First-principles data

compound & symmetry & system & functional & result & measured \\
\hline
hexagonal-diamond Ge & P6$_3$/mmc, #194 & - & N12 & atomic volume 22.8 A^3/atom & Ge (Fd-3m): volume 22.63 Å³/atom (diffraction) \\
monoclinic Ga$_6$AlN$_2$As$_5$ & Cm, #8 & ε_[010] = -3.6%, uniaxial & HSE & calculated E$_g$ (direct) 0.561 eV; strain energy 11.40 meV/atom; stress along the uniaxial loading direction (positive for tension) -5.399 GPa & - \\
rhombohedral Ru$_2$RhAl$_4$ & R$\bar{3}$m, #166 & - & GGA-PBEsol & c$_{33}$ 289.0 GPa; c$_{44}$ 46.59 GPa; Poisson's ratio from the Hill-averaged bulk and shear moduli 0.328; polycrystalline longitudinal sound velocity 6.234 km/s; transverse acoustic velocity v$_T$ in polycrystalline form 3.157 km/s; elastic Debye temperature θ$_D$ 431.4 K & - \\
orthorhombic MoIr & Pnma, #62 & ε_[001] = -1%, uniaxial & PET-OMAD-S (machine-learned potential) & strain energy 1.620 meV/atom; stress along the uniaxial loading direction (positive for tension) -3.495 GPa & - \\
MgZnSe2 & P1 & - & SG4 & atomic volume 24.2 A^3/atom & - \\
rhombohedral Hf$_5$Ti$_2$N$_3$ & R$\bar{3}$m, #166 & - & GGA-PBEsol & formation energy per atom -1.12 eV/atom & - \\
orthorhombic ScAl$_2$N$_3$ & Amm2, #38 & - & PET-OMAD-S (machine-learned potential) & Voigt–Reuss–Hill shear modulus 83.42 GPa; VRH Young's modulus 218.3 GPa; Poisson's ratio from the Hill-averaged bulk and shear moduli 0.309; polycrystalline longitudinal sound velocity 9.209 km/s; transverse acoustic velocity v$_T$ in polycrystalline form 4.845 km/s; elastic Debye temperature θ$_D$ 725.8 K & - \\
orthorhombic TlNbF$_8$ & Amm2, #38 & - & GW (G0W0 from HSE06) & calculated E$_g$ (direct) 5.861 eV & - \\
monoclinic V$_3$Ru$_2$ & C2/m, #12 & - & HSE & density of states within about 0.4 eV of the Fermi energy 0.617 states/eV per atom & - \\
cubic BaPb$_3$ & Pm$\bar{3}$m, #221 & - & r²SCAN & crystal density 9.474 g cm⁻³; average nearest-neighbour interatomic distance 3.610 Å; lattice parameter a 5.105 Å; average Ba-site bond length (12 nearest neighbors) 3.610 Å & BaPb3 (Mg3In type, R-3m): density 9.62 g/cm³ (single crystal, X-ray density, single-crystal X-ray diffraction) \\
tetragonal MnPdNiGa & I$\bar{4}$m2, #119 & +2% (001) biaxial strain & GGA-PBEsol & out-of-plane strain normal to (001) -2.710 % & - \\
orthorhombic TiV$_2$Ta$_3$Ge$_3$ & Amm2, #38 & +6.75% [001]/[100] shear strain & MS1 & net magnetic moment μ 0.33 Bohr magnetons per atom & - \\
InGa2 & I4/mmm & - & r2SCAN+SOC & formation energy per atom 0.12 eV/atom & - \\
Sc2AuIn & P4/mmm & - & GGA-PBEsol & formation energy per atom -0.67 eV/atom & - \\
monoclinic La$_7$YO$_{12}$ & Pm, #6 & under 6 GPa & PET-OMAD-S (machine-learned potential) & atomic volume 14.5 A^3/atom & - \\
Pt2CuZn & Pmmm & - & GGA-PBEsol & formation energy per atom -0.36 eV/atom & - \\